Crystal & Symmetry & Case & Theory & Remark & Highest optical phonon frequency at Γ [cm-1] & observed \\
\hline
InGaSb2 & P3m1 & - & PBE & without LO-TO splitting & 200 & - \\
cubic cadmium telluride & - & +1.2% (001) biaxial strain & bond-order (force field) & without LO-TO splitting & 183 & unstrained CdTe (F-43m): highest zone-centre phonon = 141 cm⁻¹ (Raman scattering) \\